## trigonal WSiC2 (#156)
PET-MAD-S 1.6 (machine-learned potential) results
ΔHf: 0.25 eV atom⁻¹

## tetragonal BaSnF4 (#129), using the PbSnF4 cell parameters
rev-vdW-DF2 results
mean nearest-neighbour distance: 2.327 angstrom
mean Ba-site bond distance (CN = 4): 2.612 angstrom

## Ge2SSe, sheet, in-plane strain: -2%, biaxial
PBEsol results
remark: doubtful
electron band mass: 0.17 m_e

## perovskite LuCrO3, biaxially strained by +1% in the (001) plane
PET-OMat-S (machine-learned potential) results
remark: not the ground state
volume: 11.1 Å3/atom

## Zr3Ge3N8 (R3), on the lattice of Zr3Si3N8
HSE06@PBE results
calculated smallest valence-to-conduction band gap at the same k-point: 3.539 eV

## rhombohedral Ti4C3N (#166), biaxially strained by +0.75% in the (0001) plane
PBE results
unit-cell parameter a: 3.073 angstrom
c-axis lattice parameter: 29.74 angstrom
crystal density: 4.945 g/cm³
mean nearest-neighbour distance: 2.147 angstrom
d_min(Ti–first shell): 2.131 angstrom
longest Ti–X distance (X = first-shell neighbor): 2.191 angstrom

## hexagonal WMo2N3 (#187)
r2SCAN results
average DOS within approximately ±0.4 eV of the Fermi level: 0.455 states/eV per atom

## monoclinic LiBaB3S6 (#9), biaxially strained by +1% in the (001) plane
PET-OMat-S (machine-learned potential) results
volume: 23.6 Å3/atom
lab value: unstrained LiBaB3S6 (Cc): volume = 22.00 Å³/atom (diffraction)